With r2SCAN+D3(BJ)-ATM, we obtain for C₁₀H₆As₄Te₄ [Fmmm, no. 69] an energy of formation of 0.42 eV/atom.
With r2SCAN, we obtain for Mn₃Pd₄In intermetallic [I4/mmm, no. 139] (at 4 GPa) (remark: not the ground state) a volume of 15.2 Å³/atom.
With r2SCAN, we obtain for molybdenum chromium nitride (Mo₅CrN₆) [C2/m, no. 12] (constrained to the Hf₅CrN₆ lattice) (remark: doubtful) a computed band gap of 0.00 eV.
With PET-OMat-S (machine-learned potential), we obtain for Ti2TaCu [I4/mmm] a shear modulus (Hill average) of 58.94 GPa, a Young's modulus (Hill average) of 154.4 GPa, an elastic constant C11 of 185.3 GPa, an elastic constant C12 of 104.3 GPa, an elastic constant C13 of 114.6 GPa and an elastic constant C33 of 182.8 GPa.
Calculations on Cd2PbSiAs4 [I-42m] with MS0 yield a density of states within about 0.2 eV of the Fermi level of 0.170 states/eV per atom.
With MACE-MPA-0 (machine-learned potential), we obtain for Pb3Hg3SeTe5 [Cm] a lowest optical phonon at the zone centre (negative if imaginary) of 15.81 cm⁻¹.
Calculations on magnesium lead tin telluride (MgPb₂Sn₂Te₅) [R3m, no. 160] with vdW-DF-C09 yield an energy of formation of -0.46 eV/atom.
With r2SCAN, we obtain for Sc₄AsTeSe₃ [P-1, no. 2] (P-1-ordered, unlike-pair fraction 39%) a volume of 23.5 Å³/atom.
With BEEF-vdW, we obtain for Al₂TeS₄ [C2/m, no. 12] (constrained to the In₂TeS₄ lattice) a computed band gap of 1.31 eV.
Calculations on Sn₂TeSe₆ [P-31m, no. 162] with MACE-MPA-0+D3(BJ) (machine-learned potential) yield a shear modulus (Hill average) of 14.83 GPa, a Young's modulus (Hill average) of 38.33 GPa, an elastic constant C11 of 86.54 GPa, an elastic constant C12 of 29.60 GPa, an elastic constant C13 of 14.14 GPa and an elastic constant C33 of 30.60 GPa.
With PBEsol, we obtain for AlIn₂As₂Sb [P-3m1, no. 164] a volume of 22.7 Å³/atom.
With r2SCAN, we obtain for molybdenum gallium carbide (Mo₃GaC₂) [P6₃/mmc, no. 194] an energy of formation of -0.06 eV/atom.
Calculations on CoPtAgCu intermetallic [Pmm2, no. 25] (constrained to the CoNiAgCu lattice) with PBEsol+DMFT yield a computed band gap of 0.00 eV.
Calculations on SnSc₄Sb₂Se [I-42m, no. 121] with PBEsol (remark: doubtful) yield a mean electron mass of 1.34 m_e.
With PBEsol+D3, we obtain for SrAsH [R3m, no. 160] (+0.75% (0001) biaxial strain) a computed band gap of 0.46 eV.
With AM05, we obtain for delafossite CuScO₂ [R-3m, no. 166] (+1.5% (0001) biaxial strain) a computed band gap of 2.33 eV. In experiments on unstrained CuScO2 (3-layer polytype, R-3m), the optical gap is 3.88 eV (powder, UV-vis absorption spectra).
With PBEsol, we obtain for tin oxide (Sn₄O₅) [C2/m, no. 12] a computed band gap of 0.00 eV.
Calculations on cerium silicide (CeSi) [Pnma, no. 62] (under uniaxial strain of +1.6% in the [010] direction, other dimensions fixed) with PBEsol yield a mean distance to the nearest neighbour of 2.742 Å, a shortest distance from Ce to its first shell of neighbours of 3.009 Å and a longest distance from Ce to its first shell of neighbours of 3.162 Å.
With LDA, we obtain for lanthanum nickel oxide (LaNiO₃) [Imma, no. 74] (remark: doubtful: it includes the strain energy of another functional's geometry) an energy relative to the R-3c structure of 0.26 meV/atom.
Calculations on FeGe2F6 [P-1] (-1% biaxial strain in the (001) plane) with optPBE-vdW yield a net moment of 0.44 μB/atom.
With LDA, we obtain for vanadium titanium molybdenum sulfide (V₂TiMoS₈) [Pmm2, no. 25] (remark: doubtful: it includes the strain energy of another functional's geometry) an energy of formation of -1.21 eV/atom.
Calculations on gold bismuth fluoride (AuBiF₆) [Fm-3m, no. 225] with r2SCAN yield a density of states within about 0.2 eV of the Fermi level of 0.454 states/eV per atom.
With PBEsol, we obtain for cesium tantalum bromide (CsTaBr₆) [R-3, no. 148] a hole mass (harmonic mean over directions) of 1.834 m_e.
With SevenNet-l3i5 (machine-learned potential), we obtain for Pd₂Co₂SbAs [P4mm, no. 99] (remark: without LO-TO splitting) a top optical phonon of 242 cm-1.